First-principles data

According to r2SCAN0, AlSeCl7 (space group #1) (at a pressure of 8 GPa) has a calculated minimum direct band gap of 4.919 eV. At the HSE level, RbPtO6Cl (space group #149) (uniaxial strain ∥ [0001]: +1%, transverse dimensions constant) shows a calculated minimum direct band gap of 3.418 eV. At the HSE level, Zn2ZrO4 (space group Imma) shows a calculated minimum direct band gap of 4.350 eV. According to HSE, GaAl3N3P (space group #38) (-1.5% [010] uniaxial strain) has a calculated minimum direct band gap of 0.451 eV. According to PBE0, In2GaAlO6 (space group P-6m2) (+2.4% biaxial strain in the (0001) plane) has a calculated minimum direct band gap of 4.339 eV. At the mBJ level, Sc2InAlN4 (space group #6) shows a calculated minimum direct band gap of 3.106 eV. At the HSE level, Na2In2Se3Te (space group C2) shows a calculated minimum direct band gap of 2.273 eV. According to HISS, HfSn3SSe7 (space group #156) has a calculated minimum direct band gap of 1.901 eV. At the mTASK level, GaAlS2Se (space group #8) (-2.4% [010] uniaxial strain) shows a calculated minimum direct band gap of 3.501 eV. Experiment gives unstrained TeO2 (alpha-TeO2 (paratellurite), P41212) a smallest direct gap of 3.79 eV (powder, diffuse reflectance spectroscopy). At the HSE level, γ-TeO2 (under +3% shear between [010] and [001]) shows a calculated minimum direct band gap of 4.465 eV. At the DD-r2SCANH level, Au2AsPSe8 (space group #5) shows a calculated minimum direct band gap of 1.346 eV. According to HSEsol, Na2CaGeCl6 (space group #146) (at a pressure of 1 GPa) has a calculated minimum direct band gap of 4.993 eV. According to HSE, FrAu2CuTe2 (space group #12) has a calculated minimum direct band gap of 1.711 eV. In the lab, Cu2MgSiS4 (orthorhombic, Pmn21) shows a band gap of 3.2 eV. According to HSE, Cu2MgSiS4 (space group I-42m) has a calculated minimum direct band gap of 3.003 eV. At the HISS+SOC level, Cu2ZrSTe2 (space group #12) shows a calculated minimum direct band gap of 1.187 eV. According to HSE, CdTiSeO6 (space group #149) has a calculated minimum direct band gap of 3.825 eV. According to OFR2, Mg3BN3 (space group #123) (under +1.2% shear between [110] and [001]) has a calculated minimum direct band gap of 0.527 eV. At the HSE06+D3(BJ) level, ordered Zr0.5Ti0.5S2 (space group #164) (-1.5% biaxial strain parallel to (0001)) shows a calculated minimum direct band gap of 1.310 eV. According to DD-RSH-CAM, CB4Cl6O (space group #160) (at a pressure of 4.5 GPa) has a calculated minimum direct band gap of 6.780 eV. According to HSE, Al7As2Sb5 (space group #160) (-2% [11-20] uniaxial strain) has a calculated minimum direct band gap of 1.048 eV, an E_strained − E_unstrained of 3.291 meV per atom and a uniaxial tensile stress (negative in compression) of -1.934 GPa. Experiment gives Tl3AsSe3 (R3m) at ambient pressure a band gap of 1.3 eV. At the GGA-PBEsol level, Tl3AsSe3 (space group #160) (at a pressure of 1.5 GPa) (remark: doubtful: the gap is so narrow that the bands may be crossed or inverted) shows a calculated minimum direct band gap of 0.043 eV. According to HSE, Zn5S2SeTe2 (space group #160) (+0.5% [1-100] uniaxial strain) has a calculated minimum direct band gap of 1.275 eV, an E_strained − E_unstrained of 0.142 meV per atom and a uniaxial tensile stress (negative in compression) of 0.377 GPa. According to GW (G0W0 from r2SCAN), CsK2BiF6 (space group R3) (at 1.5 GPa) has a calculated minimum direct band gap of 7.735 eV. According to GW (G0W0 from PBE), CdGa4P4Se (space group R3m) (-0.5% uniaxial strain along [0001]) has a calculated minimum direct band gap of 2.119 eV. At the DSH level, AsSeCl (space group P3m1) shows a calculated minimum direct band gap of 1.966 eV. Experiment gives unstrained SnO (P4/nmm) a smallest direct gap of 2.5 eV. According to rVV10, SnO (space group #31) (+2% (001) biaxial strain, out-of-plane dimension fixed) has a calculated minimum direct band gap of 2.276 eV. In the lab, CdSe (wurtzite, P63mc) shows a band gap of 1.73 eV. According to r²SCAN, CdSe (space group #194) has a calculated minimum direct band gap of 0.670 eV. According to HSE, Zn3MoO6 (space group R3) has a calculated minimum direct band gap of 3.232 eV. At the MS0 level, Ba2PbF6 (space group #71) shows a calculated minimum direct band gap of 5.610 eV. When In0.5Ga0.5P (alloy, F-43m) is measured, the band gap is 1.98 eV. At the TM level, ordered In0.5Ga0.5P (space group #160) shows a calculated minimum direct band gap of 1.005 eV. At the HSE level, SrCa2TeO6 (space group R-3) shows a calculated minimum direct band gap of 5.705 eV, a GH of 58.25 GPa, a Young's modulus (Voigt–Reuss–Hill average) of 147.9 GPa, a c11 of 204.5 GPa, a c12 of 80.63 GPa and a c13 of 53.99 GPa. In the lab, InSb (zincblende, F-43m) shows a band gap of 0.18 eV (298 K). At the HSE level, InSb (space group P42/mnm) shows a calculated minimum direct band gap of 0.416 eV.